Computed values

AuBi2Sb (space group R-3m), (10-10) surface, 5.0 Å film | EV93 | electronic DOS in a window of about ±0.2 eV centered on the Fermi energy: 0.251 states/eV per atom
cubic Ca₂BiO₄ (space group No. 227), neutral Ca vacancy defect, 56-site supercell | HSEsol | electronic DOS in a window of about ±0.4 eV centered on the Fermi energy: 0.233 states/eV per atom
Ba2Mn2Al5In (space group I4/mmm) | r2SCAN | bulk elastic modulus: 69 GPa
Ca3Bi2Sb (space group P63/mcm), Ti substituting for Ca, 16.7% Ti | LDA+SOC (remark: doubtful: the moment doesn't fit the electron count, so bands are partly filled on this k-mesh) | calculated energy gap between occupied and unoccupied states: 0.000 eV
rhombohedral YPt₄GaAl₂ (space group No. 166), neutral Al on the Ga site, 32-atom cell, chemical potentials of the pure elements | r2SCAN | E_form: -1.0 eV
NiSnSb (space group R-3m), Pb substituting for Sb, 1 in 8 | HSE06 | electronic DOS in a window of about ±0.4 eV centered on the Fermi energy: 0.407 states/eV per atom
alpha-As₂Te₃ (space group No. 12), Re-on-Te substitution (site 1 of 3), on 1 of 18 sublattice sites | MS1 (remark: doubtful: it includes the strain energy of another functional's geometry) | ΔE_sub: 2.6 eV
tetragonal Pd₅Cu₂Sb(100) (space group No. 139), d_slab = 4.0 Å | r2SCAN (remark: doubtful) | electronic DOS in a window of about ±0.2 eV centered on the Fermi energy: 0.606 states/eV per atom
tetragonal Ca₂MgPd₃Sb₄ (space group No. 115), neutral interstitial Sb, 30-atom cell, chemical potentials of the pure elements | r2SCAN | E_form: 1.8 eV
In7P3As4 (space group R3), Si substituting for P, 1 in 6 | LDA (remark: doubtful) | net spin magnetic moment per cell: 0.193 μ_B | highest spin moment of any atom: 0.015 μ_B
hexagonal Co₆BGe₂ (space group No. 189), Zn-on-Ge substitution, on 1 of 6 sublattice sites | HSE06 (remark: doubtful: it includes the strain energy of another functional's geometry) | ΔE_sub: -1.0 eV
trigonal Fr₂NbF₆ (space group No. 164), neutral interstitial Nb, 27-site supercell | HSE06 | electronic DOS in a window of about ±0.4 eV centered on the Fermi energy: 0.297 states/eV per atom
HfTiNi2Si2 (space group R3m), neutral Ni vacancy (next to 3 Hf, 4 Si and 1 Ti), 24-atom cell, from the pure elements | AM05 (remark: doubtful: it includes the strain energy of another functional's geometry) | E_form: 1.8 eV
Pt₄NiCu₄, (001)-oriented slab, about 7 Å thick, orientation given in the ordered crystal's axes, with lithium in place of the outermost copper | WC | electronic DOS in a window of about ±0.2 eV centered on the Fermi energy: 0.911 states/eV per atom
Hf5ZrRu6 (space group Cmmm) | HSE06 | electronic DOS in a window of about ±0.4 eV centered on the Fermi energy: 0.159 states/eV per atom
Fe6Ga2Al (space group C2/m), (100) surface, 5.9 Å film | r2SCAN | mean nearest-neighbour distance: 2.468 Å | film thickness measured between the outermost atomic centers: 5.120 Å | closest atom–atom distance: 2.383 Å
tetragonal Sc₂As (space group No. 129) | r2SCAN | electronic DOS in a window of about ±0.4 eV centered on the Fermi energy: 0.710 states/eV per atom
Rh4PtAl5 (space group P4/mmm) | PBEsol | electronic DOS in a window of about ±0.4 eV centered on the Fermi energy: 0.318 states/eV per atom
orthorhombic ordered AlP₀.₇₅As₀.₂₅ (space group No. 25), neutral As on the P site (site 1 of 2), 32-atom cell, chemical potentials of the pure elements | rVV10 (remark: doubtful: it includes the strain energy of another functional's geometry) | E_form: 0.5 eV
monoclinic LiRuO₃ (space group No. 11) | mBEEF (remark: doubtful: it includes the strain energy of another functional's geometry) | ΔEf: -1.4 eV per atom
rhombohedral Zr₂VSe₆ (space group No. 148) | PBEsol+DMFT | highest long-lived on-site d-electron moment in the paramagnetic (PM) phase: 1.276 μ_B | maximum instantaneous local moment of a d shell: 2.060 μ_B | mass enhancement m*/m: 2.085
nine-layer rhombohedral BaRuO₃, Y-on-Ba substitution (site 2 of 2), on 1 of 6 sublattice sites | r2SCAN (remark: doubtful: the result may have an error that comes from the set-up or the analysis) | average distance from the dopant site to its 12 nearest neighbors: 2.778 Å
monoclinic BaWN₃(010) (space group No. 12), d_slab = 7.7 Å | HSE06 | calculated smallest direct gap: 1.860 eV
orthorhombic InGaAlSb₃ (space group No. 38), Ge-on-Al substitution, on 1 of 4 sublattice sites | r2SCAN | ΔE_sub: 0.4 eV
tetragonal Y₂Ni₄AlSi₃ (space group No. 115), neutral Al on the Y site, 30-site supercell | LDA | electronic DOS in a window of about ±0.4 eV centered on the Fermi energy: 0.568 states/eV per atom
orthorhombic ordered TlOCl₀.₅Br₀.₅ (space group No. 25), Te-on-Br substitution, on 1 of 4 sublattice sites | HSE06+D3 | calculated largest gap near EF: 1.188 eV | calculated energy gap between occupied and unoccupied states: 1.188 eV | net spin magnetic moment per cell: 1 μ_B | highest spin moment of any atom: 0.676 μ_B
rhombohedral MgCr₄S₈ (space group No. 166), Fe-on-Cr substitution (site 2 of 2), on 1 of 8 sublattice sites | PBEsol | electronic DOS in a window of about ±0.4 eV centered on the Fermi energy: 0.604 states/eV per atom | spin polarization near the Fermi level: 50.76 % | net spin magnetic moment per cell: 19.45 μ_B | highest spin moment of any atom: 2.511 μ_B
cubic Laves phase EuPt₂ | vdW-DF-cx+U+SOC | electronic DOS in a window of about ±0.4 eV centered on the Fermi energy: 0.633 states/eV per atom | highest spin moment of any atom: 6.707 μ_B | largest orbital moment magnitude on any atom: 0.063 μ_B [measured: ordered moment 7 μB (single crystal, for Eu, magnetization)]
Nb6TeS (space group Pm-3) | HSE06 | calculated Eg: 0.0 eV
orthorhombic SrCuFe₂F₈ (space group No. 65) | TM | highest spin moment of any atom: 3.867 μ_B
tetragonal MgZr₃Pd₁₂ (space group No. 123), neutral Pd vacancy defect (site 1 of 5), 32-site supercell | PBEsol | electronic DOS in a window of about ±0.4 eV centered on the Fermi energy: 0.330 states/eV per atom
monoclinic Mg₃Zn₄O₇ (space group No. 5), F-on-O substitution (site 3 of 4), on 1 of 14 sublattice sites | r2SCAN | ΔE_sub: 0.6 eV